DFT results

Task: estimate the PET-MAD-S 1.6+D3(BJ) (machine-learned potential) result for ordered In0.4Ga0.6As in R3m, no. 160 (+0.75% biaxial strain in the (0001) plane).
Answer: atomic volume 25 Å³ per atom

Task: estimate the GGA-PBEsol result for Fe2BiAsO6 in R3 (+3% biaxial strain in the (0001) plane).
Answer: atomic volume 12 Å³ per atom

Task: estimate the PBE+U result for ZrVF6 in Fm-3m.
Answer: atomic volume 18 Å³ per atom
In experiments on ZrVF6 (Fm-3m), the volume is 16.74 Å³/atom (diffraction).

Q: What does EAM (force field) give for L11 NiCu in R-3m, no. 166 (-3.6% biaxial strain in the (0001) plane)?
A: The atomic volume is 11 Å³ per atom.

Q: What does DFT-LDA give for TaRuCoAl in P4mm, no. 99 (at 4 GPa)?
A: The atomic volume is 13 Å³ per atom.

Q: What does DFT-LDA give for BiSbTe3 in R3m, no. 160?
A: The atomic volume is 32 Å³ per atom.

Q: What does GGA-PBE give for cadmium chromium sulfide thiospinel (-0.5% biaxial strain in the (001) plane)?
A: The atomic volume is 19 Å³ per atom.
In the lab, unstrained CdCr2S4 (Fd-3m) shows a volume of 19.05 Å³/atom (diffraction).

Q: What does r²SCAN give for InBiGaAlSb4 in Aem2, no. 39 (-2% biaxial strain in the (100) plane)?
A: The atomic volume is 34 Å³ per atom.

Task: estimate the PBE+U result for Li4CrF7 in F-43m.
Answer: atomic volume 12 Å³ per atom

Task: estimate the GGA-PBEsol result for ZrRu3C in Pm-3m, no. 221 (at 2 GPa).
Answer: atomic volume 13 Å³ per atom

Task: estimate the GGA-PBEsol result for BaSrHfSnO6 in F-43m, no. 216 (-0.75% uniaxial strain along [110]).
Answer: atomic volume 14 Å³ per atom

Q: What does r2SCAN+D3(BJ) give for bismuth monochloride in C2/m, no. 12?
A: The atomic volume is 31 Å³ per atom.

Task: estimate the GGA-PBE result for Mg3CuO4 in C2/m, no. 12.
Answer: atomic volume 10 Å³ per atom

Q: What does SevenNet-0 (machine-learned potential) give for Pb3S2Se in P-3m1, no. 164?
A: The atomic volume is 28 Å³ per atom.

Task: estimate the DFT-LDA result for LiPbSi in P6_3/mmc, no. 194.
Answer: atomic volume 20 Å³ per atom

Task: estimate the GGA-PBE result for V3Sb2 in R-3m, no. 166 (+2% biaxial strain in the (0001) plane).
Answer: atomic volume 19 Å³ per atom

Q: What does GGA-PBEsol give for ordered W0.5Mo0.5S3 in P4mm, no. 99?
A: The atomic volume is 29 Å³ per atom.

Task: estimate the PET-OMat-S+D3(BJ) (machine-learned potential) result for zinc-blende aluminum phosphide.
Answer: atomic volume 20 Å³ per atom

Task: estimate the MACE-MPA-0 (machine-learned potential) result for ordered Hf0.25Zr0.5Ti0.25O2 in P2/m, no. 10.
Answer: atomic volume 11 Å³ per atom

Task: estimate the PET-OMat-S (machine-learned potential) result for CuZnNI in R3m, no. 160.
Answer: atomic volume 17 Å³ per atom

Q: What does GGA-PBEsol give for MnP-type palladium monosilicide in Pnma, no. 62?
A: The atomic volume is 15 Å³ per atom.
When it is measured, the volume is 14.51 Å³/atom (diffraction).

Q: What does PET-OMAD-S (machine-learned potential) give for ordered Ga0.5In0.5As0.5Sb0.5 in P3m1, no. 156?
A: The atomic volume is 28 Å³ per atom.

Task: estimate the CHGNet 0.3.0 (machine-learned potential) result for InGa2As3 in I-4m2, no. 119 (-0.8% biaxial strain in the (001) plane).
Answer: atomic volume 26 Å³ per atom

Q: What does GGA-PBE give for BiMn2SbO6 in Cm, no. 8?
A: The atomic volume is 13 Å³ per atom.